RbPbI<sub>3</sub> [#221], at 2 GPa
functional: DFT-PBE
remark: without LO-TO splitting
maximum zone-center phonon frequency (no LO-TO splitting): 111 1/cm

wurtzite AlSb [P63mc], -2.25% uniaxial strain along [0001], other dimensions held
functional: RPBE+D3
remark: without LO-TO splitting
maximum zone-center phonon frequency (no LO-TO splitting): 333 1/cm
measured: unstrained AlSb (F-43m): highest zone-centre phonon = 319 cm⁻¹ (infrared reststrahlen reflectivity)

vacancy-ordered double perovskite Cs<sub>2</sub>ZrI<sub>6</sub>, +1.6% biaxial strain in the (001) plane, other dimensions held
functional: DFT-PBEsol
remark: without LO-TO splitting
maximum zone-center phonon frequency (no LO-TO splitting): 181 1/cm

SnGe<sub>2</sub>S<sub>3</sub> [#139], on the lattice of SnGe2Se3
functional: DFT-PBEsol
remark: without LO-TO splitting
maximum zone-center phonon frequency (no LO-TO splitting): 207 1/cm

monoclinic Li<sub>2</sub>CO<sub>3</sub>
functional: DFT-PBEsol
remark: without LO-TO splitting
maximum zone-center phonon frequency (no LO-TO splitting): 1480 1/cm
measured: highest zone-centre phonon = 1468 cm⁻¹ (powder, ATR infrared spectroscopy)

CrBr2 [C2/m], at 1.5 GPa
functional: rVV10
remark: not the ground state; without LO-TO splitting
maximum zone-center phonon frequency (no LO-TO splitting): 259 1/cm

HfSnSe4, sheet
functional: PET-OMat-S (machine-learned potential)
remark: without LO-TO splitting
maximum zone-center phonon frequency (no LO-TO splitting): 233 1/cm

BaSeS [#9]
functional: DFT-r2SCAN
remark: without LO-TO splitting
maximum zone-center phonon frequency (no LO-TO splitting): 357 1/cm

ordered InP<sub>0.2</sub>As<sub>0.6</sub>Sb<sub>0.2</sub> [#160]
functional: GFN1-xTB (tight binding)
remark: without LO-TO splitting
maximum zone-center phonon frequency (no LO-TO splitting): 320 1/cm

Fe<sub>3</sub>Cu<sub>3</sub>Se<sub>4</sub> [#8]
functional: PET-OMat-S (machine-learned potential)
remark: without LO-TO splitting
maximum zone-center phonon frequency (no LO-TO splitting): 242 1/cm

LiC [#71], +1.5% biaxial strain in the (001) plane
functional: MACE-MPA-0 (machine-learned potential)
remark: without LO-TO splitting
maximum zone-center phonon frequency (no LO-TO splitting): 1764 1/cm
measured: unstrained LiC (Immm): highest zone-centre phonon = 1872 cm⁻¹ (powder, Raman at room temperature)

AlMoCo<sub>6</sub> [#123]
functional: PET-OMat-S (machine-learned potential)
remark: without LO-TO splitting
maximum zone-center phonon frequency (no LO-TO splitting): 337 1/cm

VNi<sub>2</sub> [#139], on the lattice of TaNi2
functional: PET-OMat-S (machine-learned potential)
remark: without LO-TO splitting
maximum zone-center phonon frequency (no LO-TO splitting): 221 1/cm

W2Ta3 [Fmmm]
functional: PET-OMAD-S (machine-learned potential)
remark: without LO-TO splitting
maximum zone-center phonon frequency (no LO-TO splitting): 187 1/cm

BaSi [Cmcm], at 1.5 GPa
functional: DFT-PBEsol
remark: without LO-TO splitting
maximum zone-center phonon frequency (no LO-TO splitting): 365 1/cm

InScNP [#156], +2.25% biaxial strain in the (0001) plane
functional: PET-OMAD-S (machine-learned potential)
remark: without LO-TO splitting
maximum zone-center phonon frequency (no LO-TO splitting): 477 1/cm

ordered CoGe<sub>0.5</sub>Si<sub>0.5</sub> [#4], +2.4% uniaxial strain along [001], other dimensions held
functional: PET-MAD-S 1.6+D3(BJ) (machine-learned potential)
remark: without LO-TO splitting
maximum zone-center phonon frequency (no LO-TO splitting): 419 1/cm

BaCa<sub>2</sub>PbO [#123]
functional: SevenNet-0 (machine-learned potential)
remark: without LO-TO splitting
maximum zone-center phonon frequency (no LO-TO splitting): 260 1/cm

FeCo<sub>2</sub>Pd [#123]
functional: EAM (force field)
remark: without LO-TO splitting
maximum zone-center phonon frequency (no LO-TO splitting): 268 1/cm

YGa<sub>3</sub>N<sub>4</sub> [#65]
functional: DFT-PBE
remark: without LO-TO splitting
maximum zone-center phonon frequency (no LO-TO splitting): 649 1/cm

MgZnO2 [P-4m2], +2.4% biaxial strain in the (100) plane, other dimensions held
functional: rigid-ion Morse (force field)
remark: without LO-TO splitting
maximum zone-center phonon frequency (no LO-TO splitting): 566 1/cm

rock-salt NbC [Fm-3m]
functional: optB86b-vdW
remark: without LO-TO splitting
maximum zone-center phonon frequency (no LO-TO splitting): 532 1/cm
measured: zone-centre TO phonon = 17 THz, or 567 cm⁻¹ (zone-centre optical mode, TO and LO not distinguished)

HfSiO<sub>4</sub> [#65]
functional: DFT-PBEsol
remark: without LO-TO splitting
maximum zone-center phonon frequency (no LO-TO splitting): 853 1/cm
measured: HfSiO4 (I41/amd): highest zone-centre phonon = 1018 cm⁻¹ (Raman spectroscopy)

AlB2-type YB<sub>2</sub>, +2.4% biaxial strain in the (0001) plane
functional: DFT-r2SCAN
remark: without LO-TO splitting
maximum zone-center phonon frequency (no LO-TO splitting): 602 1/cm